DFT results

Ni2Cu3 [C2/m], +1.2% biaxial strain in the (001) plane | LDA | theoretical band gap 0.00 eV
Hf2TiN2O [I4/mmm] | PBEsol | density of states within about 0.2 eV of the Fermi level 0.462 states/eV per atom
orthorhombic SnSe [Pnma] | SevenNet-0 (machine-learned potential) (remark: doubtful: it includes the strain energy of another functional's geometry) | formation energy -0.45 eV/atom; vs experiment: formation enthalpy -86.4 kJ/mol
TiSiC2 [R3m], uniaxial strain ∥ [0001]: +2.4% | PBEsol | energy relative to the unstrained cell 6.646 meV/atom | uniaxial stress, positive in tension 7.795 GPa
Fe3Co2Ni [P4/mmm], biaxially strained by -1.2% in the (001) plane | AM05 | volume 10.9 Å³/atom
TiReGe [P-62m] | LDA | density of states within about 0.2 eV of the Fermi level 0.241 states/eV per atom
O'3-NaNiO2 [C2/m], -2.4% biaxial strain in the (001) plane | r2SCAN | largest spin moment on one atom 0.830 μB | energy relative to the unstrained cell 12.04 meV/atom | mean in-plane stress, positive in tension -8.384 GPa; vs experiment: unstrained NaNiO2 (monoclinic Jahn-Teller distorted layered structure, C2/m): ordered moment 1 μB (powder, for Ni, neutron diffraction)
AlB3N2As2 [Pmm2], lattice fixed to that of AlB3N2P2 | rVV10 (remark: doubtful: this method may have relaxed the cell to another structure than the given one) | density of states within about 0.2 eV of the Fermi level 0.283 states/eV per atom
Al5InTe3Se3, two-dimensional structure, isotropic in-plane strain of +1% | LDA | hole mass (harmonic mean over directions) 2.134 m_e | energy relative to the unstrained cell 1.757 meV/atom | mean in-plane stress, positive in tension 0.828 N/m
GaInN2 [P3m1] | PET-OMAD-S (machine-learned potential) | formation energy -0.24 eV/atom
Zr5TiN6 [Pmmm], biaxially strained by -2% in the (001) plane | r2SCAN | volume 11.4 Å³/atom
Cd5BeS3Se3 [P3m1] | PBEsol | lowest optical phonon at the zone centre (negative if imaginary) 23.39 cm⁻¹
orthorhombic LaTaO4 | HSE06@PBE | theoretical band gap 5.24 eV
Ru2Co4NiPt [P2/m], biaxially strained by +1.5% in the (010) plane | PBE | density of states within about 0.2 eV of the Fermi level 1.455 states/eV per atom | spin polarisation near the Fermi level -25.56 % | largest spin moment on one atom 1.863 μB | energy relative to the unstrained cell 5.896 meV/atom | mean in-plane stress, positive in tension 5.307 GPa
cubic perovskite KPbCl3 | r2SCAN | hole mass (harmonic mean over directions) 0.207 m_e | shear modulus (Hill average) 8.94 GPa | Young's modulus (Hill average) 23.93 GPa | elastic constant C11 59.03 GPa | elastic constant C12 7.40 GPa
ordered Ga0.75Al0.25N [Pm], uniaxial strain ∥ [010]: -1.2% | PBEsol | longest distance from N to its first shell of neighbours 1.959 Å | mean transverse strain 0.292 %